r2SCAN+SOC run on AlMo₂Ti₃ (space group #123) finished: density of states within about 0.4 eV of the Fermi level = 0.963 states/eV per atom
LDA run on AuYO₂ (space group #166) finished: calculated smallest direct gap = 2.461 eV
HSE03 run on Rb₃FrSe₂ (space group #115) finished: calculated band gap = 2.12 eV
PBEsol+D3(BJ) run on germanium phosphide (GeP) (space group #164) finished: volume = 18.5 Å³ per atom [expt.: GeP (C2/m): volume = 20.75 Å³/atom (90 K, diffraction)]
HSE06 run on PtRh₄ (space group #87), with the lattice vectors of Rh₄Ni finished: calculated band gap = 0.00 eV
MACE-MPA-0+D3(BJ) (machine-learned potential) run on NbInSr₂O₆ (space group #225) finished: volume = 14.0 Å³ per atom [expt.: NbInSr2O6 (P21/c): volume = 13.36 Å³/atom (diffraction)]
vdW-DF-C09 run on Sc2RuNi (space group Fm-3m) finished: lowest optical phonon at the zone centre (negative if imaginary) = 174.1 cm⁻¹
SCAN run on KAsS₂ (space group #164) finished: calculated band gap = 1.05 eV